SrHfCd₄Sb₄ (P2/m, monoclinic)
functional: MACE-MPA-0 (machine-learned potential)
remark: doubtful: it relaxed to a cell whose proportions differ from the given one's by over 8%
VRH shear modulus G: 11.66 GPa
polycrystalline Young's modulus (Hill): 32.02 GPa
maximum phonon frequency at Γ (simulation cell): 135.8 1/cm
Poisson's ratio (Voigt–Reuss–Hill average): 0.374
polycrystalline longitudinal sound velocity: 2.859 km/s
isotropic aggregate VS: 1.283 km/s

Rb₂PdC₂ (P-3m1, trigonal)
functional: PBEsol
theoretical direct band gap: 1.516 eV
experiment: smallest direct gap = 2.77 eV (powder, diffuse reflectance)

Ni2PAs (C2/m), (010) surface, 8.7 Å film
functional: RPBE
remark: doubtful: it includes the strain energy of another functional's geometry
surface energy γ: 0.9 J m-2

Mg₂CdZn₃O₆ (P31m, trigonal)
functional: SevenNet-0 (machine-learned potential)
B0: 119 GPa

Na₂Bi₂S₃Te (Cm, monoclinic), (010) facet, 10.4 Å slab
functional: RPBE
remark: doubtful: it includes the strain energy of another functional's geometry
surface energy γ: 0.3 J m-2

CaFe₂PAs (I4mm, tetragonal), neutral phosphorus vacancy, 25-atom cell, chemical potentials of the pure elements
functional: SevenNet-0 (machine-learned potential)
formation energy E_f: 3.4 eV

Cd₂SSe (Pmn2₁, orthorhombic), (100) facet, 4.2 Å slab
functional: r²SCAN
electron affinity (EA): 3.7 eV

Zr₂N (P4₂/mnm, tetragonal), neutral zirconium vacancy, 24-atom host supercell, N-rich regime
functional: MACE-MPA-0 (machine-learned potential)
formation energy E_f: 1.5 eV

LiGaGe (P6₃mc, hexagonal), (11-20) facet, 10.5 Å slab
functional: PBEsol
mean NN distance: 2.578 Å
height difference between the highest and lowest nuclei in the film: 8.832 Å
shortest interatomic distance: 2.489 Å

ZrTiO₄ (C2/m, monoclinic), (110) facet, 7.3 Å slab
functional: PBEsol
ionization energy: 7.4 eV

CdZn4SSe4 (Imm2), (100) surface, 4.1 Å film
functional: PBE+D3
electron affinity (EA): 3.3 eV

GaTe, neutral tellurium vacancy in a sheet, +2.4% in-plane biaxial strain, 36-atom supercell
functional: PBE
remark: doubtful
ionization energy: 4.9 eV

ZrTi₅N₆ (C2/m, monoclinic)
functional: PET-OMat-S (machine-learned potential)
B0: 258 GPa

C54-TiSi₂, (100) facet, 6.0 Å slab
functional: PET-OMAD-S (machine-learned potential)
surface energy γ: 2.3 J m-2

zinc-blende AlN, carbon-for-nitrogen substitution, site fraction 1/27
functional: r²SCAN+D3(BJ)-ATM
total spin magnetic moment of the cell: 1 Bohr magnetons
maximum local spin moment: 0.357 Bohr magnetons

NbMo₃S₈ (Pmm2, orthorhombic), neutral sulfur vacancy (site 3 of 4), 24-atom cell, chemical potentials of the pure elements
functional: PET-OMat-S (machine-learned potential)
remark: doubtful: it includes the strain energy of another functional's geometry
formation energy E_f: 2.5 eV

Ba₂MoWO₈ (I-4, tetragonal)
functional: BLYP
maximum phonon frequency at Γ (simulation cell): 886.5 1/cm

FeRh₂Ni (P-6m2, hexagonal)
functional: PBEsol
remark: doubtful
E_f: 0.1 eV atom⁻¹

PdTeSe (P3m1, trigonal), (11-20) facet, 5.9 Å slab
functional: PBEsol
mean NN distance: 2.519 Å
height difference between the highest and lowest nuclei in the film: 3.728 Å
shortest interatomic distance: 2.432 Å

Mg₇ZnS₈ (Cmmm, orthorhombic)
functional: r²SCAN+rVV10
theoretical widest DOS gap near the Fermi level EF: 2.414 eV
theoretical HOMO-LUMO energy gap ΔEHL: 2.414 eV

TiWGa₆ (C2/m, monoclinic)
functional: PET-MAD-S 1.6 (machine-learned potential)
volume: 15 Å³/atom

MgCdZn₃Se₅ (R3m, rhombohedral), (11-20) facet, 4.1 Å slab
functional: PBEsol
mean NN distance: 2.403 Å
height difference between the highest and lowest nuclei in the film: 2.829 Å
shortest interatomic distance: 2.365 Å

Ag₃In (P-6m2, hexagonal), (11-20) facet, 9.2 Å slab
functional: PET-MAD-S 1.6 (machine-learned potential)
surface energy γ: 0.7 J m-2

Li₂NbBiO₆ (R-3, rhombohedral), (11-20) facet, 5.3 Å slab
functional: PBE
ionization energy: 6.7 eV